DFT results

2H-aluminum nitride by GW (G0W0@PBE) → theoretical smallest direct gap 5.850 eV [measured: band gap = 6.02 eV]
Ga3AlN4 [R3m] by DFT-PBEsol → theoretical smallest direct gap 2.129 eV [measured: Ga3AlN4 (alloy, P63mc): band gap = 3.95 eV (film, 106 nm, 300 K, spectroscopic ellipsometry)]
zincblende Si0.5Ge0.5 by MS2 → theoretical smallest direct gap 2.518 eV
cubic calcium titanate [Pm-3m, no. 221] by HSEsol → theoretical smallest direct gap 3.806 eV [measured: CaTiO3 (orthorhombic perovskite, Pnma): smallest direct gap = 3.5 eV (Gamma-Gamma, approximate)]
CaPbTe2 [P4/mmm, no. 123] by HSE06@PBE → theoretical smallest direct gap 1.430 eV
Cu6Hg3As4S12 [R3], +3% uniaxial strain along [0001], other dimensions held by r2SCAN0 → theoretical smallest direct gap 2.034 eV
NaRhO2 [R-3m], on the lattice of AgRhO2 by RPBE (remark: doubtful: the gap is so narrow that the bands may be crossed or inverted) → theoretical smallest direct gap 0.291 eV [measured: unstrained NaRhO2 (R-3m): band gap = 1.8 eV (298 K, UV-vis diffuse reflectance)]
ordered Ge0.125Si0.875C [Cm, no. 8], on the lattice of SnSi7C8 by TPSS → theoretical smallest direct gap 2.228 eV
Ta3SbN4O4 [Cm] by HSE06@PBE → theoretical smallest direct gap 3.708 eV
SnSi3C4 [P-43m], -2.4% uniaxial strain along [111] by DFT-PBEsol → theoretical smallest direct gap 1.652 eV
SbNbO4 [Pnna] by DFT-PBEsol → theoretical smallest direct gap 2.725 eV [measured: SbNbO4 (Pna21): band gap = 3.12 eV (powder)]
ZrSSe [P3m1, no. 156], on the lattice of SnSSe by hybrid DFT (HSE06) → theoretical smallest direct gap 1.967 eV
BaSrTi2O6 [Cm] by PW91 → theoretical smallest direct gap 2.353 eV [measured: BaSrTi2O6 (alloy, Pm-3m): smallest direct gap = 3.96 eV (film, optical transmittance)]
cubic perovskite KPbCl3 by GW (G0W0@PBE) → theoretical smallest direct gap 3.323 eV
ordered In0.25Sc0.25Al0.5N [Pm, no. 6], on the lattice of InGaAl2N4 by DFT-PBE → theoretical smallest direct gap 2.303 eV
rutile germanium dioxide by DFT-PBEsol → theoretical smallest direct gap 1.560 eV [measured: band gap = 4.68 eV (rutile, 10 K, optical absorption)]